Compound  Symmetry  System  Theory  Atomic volume [Å³/atom]  lab value
TiNb₁₅  Pm3̄m, cubic  +1.6% biaxial strain in the (110) plane  DFT (r2SCAN)  18.1  -
Ta₄IrCu₃  Pmmm, orthorhombic  -  DFT (r2SCAN)  15.0  -
K₂In₂S₃Te  C2, monoclinic  +2% biaxial strain in the (010) plane  DFT (r2SCAN)  32.8  -
Ca6In2O  Fm-3m  -1% biaxial strain in the (110) plane  DFT (PBEsol)  26.2  -
BeCdZnSe₃  Imm2, orthorhombic  -  MACE-MPA-0 (machine-learned potential)  23.3  -
C₁₄H₄S₁₂  P1̄, triclinic  at 2 GPa  HSE06+D3  14.0  C14H4S12 (P-1) at ambient pressure: volume = 15.67 Å³/atom (292 K, diffraction)
LiZrPdAl  P4₂/mmc, tetragonal  -  DFT (r2SCAN)  16.2  -
MgHg₂Be₂Te₅  Imm2, orthorhombic  -  SevenNet-0+D3(BJ) (machine-learned potential)  28.7  -
WNi₄Al₃  I4/mmm, tetragonal  -2% uniaxial strain along [001]  DFT (r2SCAN)  12.3  -
Hf₃Zr₂In₃  Immm, orthorhombic  -  DFT (PBEsol)  21.3  -
NpCr₂Ge₂  I4/mmm, tetragonal  -  PBEsol+U  16.5  -
LiS  F-43m  -  PET-OMat-S (machine-learned potential)  21.2  -